{"formula": "orthorhombic CsCaClBr2", "sg": "Cmcm", "xc": "PET-MAD-S 1.6 (machine-learned potential)", "volume [Å³ per atom]": 34.8}
{"formula": "rhombohedral BaMgZn2", "sg": "R3m", "xc": "hybrid DFT (HSE06)", "volume [Å³ per atom]": 28.4}
{"formula": "CClN", "sg": "I4mm", "xc": "BLYP+D3", "remark": "doubtful: it relaxed to a cell whose proportions differ from the given one's by over 8%", "volume [Å³ per atom]": 21.8, "lab value": "CClN (Pmmn): volume 21.63 Å³/atom (diffraction)"}
{"formula": "cubic Zr3Ge", "sg": "Pm-3n", "xc": "DFT (PBEsol)", "volume [Å³ per atom]": 19.8}
{"formula": "cubic Ni3AuSe", "sg": "Pm-3m", "xc": "r²SCAN+rVV10", "volume [Å³ per atom]": 15.6}
{"formula": "trigonal Sr6IrO", "sg": "P-31m", "case": "+1.6% uniaxial deformation along [0001]", "xc": "hybrid DFT (HSE06)", "volume [Å³ per atom]": 40.8}
{"formula": "tetragonal Ba4Cu8SnBiAs6", "sg": "I-42m", "xc": "GAM", "volume [Å³ per atom]": 22.7}
{"formula": "rhombohedral TlInF6", "sg": "R-3", "xc": "DFT (r2SCAN)", "volume [Å³ per atom]": 15.0}
{"formula": "tetragonal CsCuBr3", "sg": "I4/mmm", "xc": "DFT (PBEsol)", "volume [Å³ per atom]": 29.1, "lab value": "CsCuBr3 (C2221): volume 30.98 Å³/atom (diffraction)"}
{"formula": "tetragonal W4Ni", "sg": "I4/m", "xc": "SevenNet-l3i5 (machine-learned potential)", "volume [Å³ per atom]": 15.5}
{"formula": "triclinic CdSnGePAs", "sg": "P1", "xc": "DFT (LDA)", "volume [Å³ per atom]": 22.9}
{"formula": "CsB3S5", "sg": "P1", "case": "-3% uniaxial strain along [100]", "xc": "MACE-MPA-0 (machine-learned potential)", "volume [Å³ per atom]": 24.2}
{"formula": "monoclinic PdPtTi2", "sg": "Pm", "xc": "DFT (PBEsol)", "volume [Å³ per atom]": 15.1}
{"formula": "orthorhombic ordered RhAl1.5In1.5", "sg": "Pmc21", "case": "at 2 GPa", "xc": "DFT (r2SCAN)", "volume [Å³ per atom]": 18.0}
{"formula": "orthorhombic MgHg2Hf3Ti3Ag3", "sg": "Cmm2", "xc": "hybrid DFT (HSE06)", "volume [Å³ per atom]": 19.3}
{"formula": "rhombohedral Mg2LaTaO6", "sg": "R-3", "xc": "PET-MAD-S 1.6 (machine-learned potential)", "volume [Å³ per atom]": 12.8}
{"formula": "rhombohedral SnS2", "sg": "R-3m", "case": "at 3 GPa", "xc": "SevenNet-l3i5+D3(BJ) (machine-learned potential)", "volume [Å³ per atom]": 21.2}
{"formula": "tetragonal Y2W", "sg": "I4/mmm", "xc": "hybrid DFT (HSE06)", "volume [Å³ per atom]": 26.5}
{"formula": "BaWAs3", "sg": "C2/m", "xc": "DFT (r2SCAN)", "volume [Å³ per atom]": 29.0}
{"formula": "orthorhombic SO2", "sg": "Aea2", "xc": "DFT (LDA)", "volume [Å³ per atom]": 13.9, "lab value": "volume 18.45 Å³/atom (143 K, diffraction)"}
{"formula": "orthorhombic LiHg2TlTe4", "sg": "Ama2", "xc": "PET-OMAD-S (machine-learned potential)", "volume [Å³ per atom]": 33.8}
{"formula": "orthorhombic RhInCu2", "sg": "Pmm2", "xc": "r²SCAN+SOC", "volume [Å³ per atom]": 14.4}
{"formula": "tetragonal ScPd6Sb", "sg": "P4/mmm", "case": "+1.2% (100) biaxial strain", "xc": "DFT (PBEsol)", "volume [Å³ per atom]": 15.8}
{"formula": "rhombohedral InGa6As7", "sg": "R3m", "case": "-0.8% (0001) biaxial strain", "xc": "DFT (r2SCAN)", "volume [Å³ per atom]": 23.3}